Calculated properties

Crystal	Symmetry	System	Theory	Remark	Result	measured
CuGaS2	Pmm2	-	WC	-	energy difference ΔE with respect to the I-42d ordered configuration 8.494 meV atom⁻¹	-
W3Se5S	-	sheet, +2% biaxial strain in its plane	GFN1-xTB (tight binding)	-	elastic strain energy 9.246 meV atom⁻¹; average in-plane stress (tensile positive) 2.313 N/m	-
Pa3Sb4	I-43d	-	r2SCAN	-	mean density of states in a window of roughly ±0.4 eV centred on E_F 2.229 states/eV per atom	-
MnSn3Te4	Pm-3m	-	PBE	not the ground state	calculated density 6.175 g/cm³; average nearest-neighbour interatomic distance 3.141 Å; a-axis lattice constant 6.281 Å; average Mn-site bond length (6 nearest neighbors) 3.141 Å	-
3R-MoS2	-	-	LDA (VWN)	-	hole eff. mass (directional harmonic avg.) 0.684 m_e	MoS2 (2H, P63/mmc): hole mass = 0.8 m_e (in the basal plane, 20 K, ARPES)
Pb2ZrSnO6	P4/mmm	-	SCAN	-	theoretical energy gap 2.75 eV	-
MoSSe	-	two-dimensional crystal	vdW-DF-C09	-	theoretical energy gap 1.62 eV	-
inverse Heusler Mn2CoAl	-	-	PBE	doubtful	calculated density 6.902 g/cm³; average nearest-neighbour interatomic distance 2.482 Å; a-axis lattice constant 5.733 Å; average Al-site bond length (8 nearest neighbors) 2.482 Å	a = 5.798 Å (polycrystal, powder X-ray diffraction)
CuCo2BiO4	C2/m	at 20 GPa	PBEsol	-	longest center-to-vertex distance in the Cu coordination polyhedron 2.048 Å; relative change in volume ΔV/V_0 -9.189 %	-
BiSbSeTe2	R3m	-	r2SCAN+D4	doubtful: it includes the strain energy of another functional's geometry	ΔE_f -0.26 eV/atom	-
LaPd5	P6/mmm	(0001)-plane biaxial strain: -3%	SCAN	-	mean density of states in a window of roughly ±0.2 eV centred on E_F 0.654 states/eV per atom; elastic strain energy 27.42 meV atom⁻¹; average in-plane normal stress (+ tensile, − compressive) -9.014 GPa	-
Co3Au3Sn2	R3m	at 6 GPa	LDA	-	relative change in volume ΔV/V_0 -4.135 %	-
Fe3Co2	Fmmm	(100)-plane biaxial strain: -1%	PBEsol	-	average volume per atom 10.8 Å³/atom	-
TiMoCo6	P-6m2	(0001)-plane biaxial strain: +2.4%	EAM (force field)	-	average volume per atom 12.8 Å³/atom	-
Cs4CdNi3F12	R-3m	-	PBE	-	magnetization M 0.30 μ_B/atom	-
NaBiO3	C2/m	-	SevenNet-0 (machine-learned potential)	-	shear modulus (VRH average) 24.17 GPa; Young's modulus E in the Hill approximation 62.83 GPa; ΔE relative to R-3c -54.17 meV atom⁻¹; Hill-averaged Poisson ratio 0.300; longitudinal sound speed in the polycrystalline material 3.788 km/s; v_t (polycrystal) 2.026 km/s	-
ordered CoSi0.25Ge0.75	Cm	-	PBEsol	-	a-axis lattice constant 11.51 Å; unit-cell parameter b 3.643 Å; c-axis lattice parameter 4.852 Å; calculated density 7.969 g/cm³; average nearest-neighbour interatomic distance 2.337 Å; β angle of the conventional unit cell 99.42 degrees	-
Fe3CoNi8	P2/m	+1.5% biaxial strain in the (010) plane	MACE-MPA-0 (machine-learned potential)	-	average volume per atom 11.3 Å³/atom	-
ordered Mg0.75Zn0.25O	Cmmm	-	HSE06	-	theoretical energy gap 4.95 eV	-
SrC2-II	C2/c	-	PBE0@PBE	-	theoretical energy gap 4.31 eV	-
Ti2Al3	R-3m	-	LAK	-	mean density of states in a window of roughly ±0.2 eV centred on E_F 0.922 states/eV per atom	-
PbSnSSe	Pmm2	(001)-plane biaxial strain: -2.25%	r2SCAN	-	elastic strain energy 8.817 meV atom⁻¹; average in-plane normal stress (+ tensile, − compressive) -2.241 GPa	-
KCuF3	Pm-3m	-	LDA	-	average volume per atom 12.2 Å³/atom	KCuF3 (I4/mcm): volume = 13.49 Å³/atom (diffraction)
Rb4HfPtBr12	P-3m1	-	HSE06	-	theoretical energy gap 2.49 eV	-
As2STe2	-	two-dimensional crystal	MACE-MPA-0 (machine-learned potential)	without LO-TO splitting	highest-frequency Γ mode without LO–TO splitting 239 cm^-1	-
Zr2InC MAX phase	P63/mmc	-3% uniaxial strain along [0001]	PBEsol	-	mean density of states in a window of roughly ±0.2 eV centred on E_F 0.302 states/eV per atom; elastic strain energy 11.13 meV atom⁻¹; tension-positive uniaxial stress -6.585 GPa	-
Sn2GeSi5	Cm	-	PET-MAD-S 1.6 (machine-learned potential)	-	average volume per atom 23.8 Å³/atom	-
VSe2	-	two-dimensional crystal	PW91	-	magnetization M 0.35 μ_B/atom	-
YTaO4	Cmmm	-	PBE	-	theoretical energy gap 2.66 eV	YTaO4 (P2/c): optical gap = 5.1 eV (at an unstated temperature, from absorption and luminescence, on a powder)
Ag3Cr2NiO6	C2/m	-	PBE+U	-	a-axis lattice constant 5.282 Å; unit-cell parameter b 9.138 Å; c-axis lattice parameter 6.403 Å; β angle of the conventional unit cell 105.9 degrees	-
SnSeTe	-	two-dimensional crystal, lattice parameters set to WSeTe values	PBEsol	-	workfunction 5.12 eV	-
ordered Ge1.5Sn1.5N4	R3	-	PET-OMAD-S (machine-learned potential)	-	shear modulus (VRH average) 51.87 GPa; Young's modulus E in the Hill approximation 137.1 GPa; elastic constant C11 204.7 GPa; elastic constant C12 81.37 GPa; elastic constant C13 77.60 GPa; elastic constant C33 277.6 GPa	-